Calculated properties

At the PBEsol level, Ti2N2O [Cmc21] shows a calculated direct band gap of 2.165 eV.
According to GFN1-xTB (tight binding), GaB3P4 [P-43m] has a compression modulus of 124 GPa.
At the r2SCAN level, Cd$_3$SeTe$_2$ [P6$_3$mc] (remark: doubtful: it includes the strain energy of another functional's geometry) shows an energy difference ΔE with respect to the P3m1 arrangement having 33% dissimilar-atom pairs of 0.008 meV per atom.
At the LDA level, AuPtFe$_6$ [P4/mmm] shows a density of states N(E) averaged over approximately E$_F$ ± 0.2 eV of 1.215 states/eV per atom, a spin polarization near the Fermi level of -29.74 % and a largest local magnetic moment (spin contribution) of 2.554 Bohr magnetons.
At the PBE+D3 level, ordered Sn$_{0.5}$Ge$_{0.5}$F$_4$ [C2/m] shows a hole conductivity effective mass (directional harmonic mean) of 3.556 m₀.
At the HSE06 level, a sheet of PbSe (lead selenide) (remark: doubtful) shows an E$_{vac}$ − E$_{CBM}$ of 4.4 eV.
According to PBEsol, HfZrO4 [P-4m2] (-3% uniaxial strain along [001], other dimensions held) has a calculated energy gap of 3.9 eV.
At the PBE level, Ru$_2$SnPb$_3$O$_9$ [P4/mmm] shows a calculated energy gap of 0.0 eV.
At the PBEsol level, PbSi$_4$C$_3$Ge$_2$ [P3m1] shows a density ρ of 5.557 g/cm3, an average nearest-neighbor distance ⟨d$_{NN}$⟩ of 2.105 Å, a length of lattice vector a of 3.137 Å, a lattice parameter c of 17.56 Å and an average Pb-site bond length (first coordination sphere) of 2.399 Å.
According to MACE-MPA-0 (machine-learned potential), ordered Cd$_{0.75}$Hg$_{0.25}$Se$_{0.25}$S$_{0.25}$Te$_{0.5}$ [P3m1] has an average volume per atom of 33 Å3/atom.
At the PET-MAD-S 1.6 (machine-learned potential) level, W$_3$Zr$_4$N$_7$ [C2/m] shows a formation energy per atom of -1.0 eV per atom.
In the lab, unstrained AlN (2H, P63mc) shows a band gap of 6.2 eV (direct). According to HSE03, w-aluminum nitride (uniaxial strain ∥ [0001]: +1%) has a calculated direct band gap of 5.294 eV.
At the LDA level, ordered Cd$_{0.5}$Hg$_{0.5}$Cl$_2$ [C2/m] shows a lowest q = 0 optical phonon frequency ν$_{opt}$ (minus sign if imaginary) of 38.62 cm^-1.
According to PBE, CrAl3O6 [R3] (at 3 GPa) has a length of lattice vector a of 4.853 Å, a lattice parameter c of 13.21 Å, a density ρ of 4.234 g/cm3, an average nearest-neighbor distance ⟨d$_{NN}$⟩ of 1.881 Å, a shortest Cr–neighbor distance in the first coordination shell of 1.968 Å and a maximum first-shell Cr–neighbour separation r$_{max}$ of 2.017 Å.
Measurements on CdTiO3 (R-3) find a volume of 11.85 Å³/atom (diffraction). At the PBE level, ilmenite CdTiO3 [R-3] shows an average volume per atom of 12 Å3/atom.
At the r2SCAN level, Al2PAs [P3m1] (+1% uniaxial strain along [11-20]) shows a calculated energy gap of 1.6 eV.
According to LDA, AlIn$_5$N$_6$ [P$\bar{4}$m2] ((001)-plane biaxial strain: +2.25%, cell clamped out of plane) has a strain energy of 13.66 meV per atom and a mean biaxial stress (tension positive) of 6.456 GPa.
According to PBE, C15 Al$_2$Sr (remark: doubtful) has a formation energy per atom of -0.3 eV per atom.
According to rev-vdW-DF2, FeSe (iron selenide) [P4/nmm] (+3% strain along [110], no Poisson relaxation) (remark: doubtful; without LO-TO splitting) has a highest-frequency Γ mode without LO–TO splitting of 334 cm^-1.
At the PET-MAD-S 1.6 (machine-learned potential) level, a sheet of SnZrSe$_4$ (uniaxial ΔL/L$_0$ = +1.2% along the in-plane direction orthogonal to a shortest lattice vector) shows a strain energy of 0.972 meV per atom and a σ$_{2D}$ (uniaxial, tensile positive) of 0.610 N/m.
At the AM05 level, AlYLa$_2$O$_6$ [P3m1] shows a hole conductivity effective mass (directional harmonic mean) of 4.018 m₀.
According to HSE06@PBE, GeSi5N8 [R-3m] (+0.8% biaxial strain in the (0001) plane) has a calculated energy gap of 3.5 eV.
At the rev-vdW-DF2 level, ordered WS$_{1.75}$Se$_{0.25}$ [Pm] (uniaxial strain ∥ [010]: +1%) shows a hole conductivity effective mass (directional harmonic mean) of 0.631 m₀.
According to r2SCAN, Nb3MoO6 [R3] has a formation energy per atom of -2.3 eV per atom.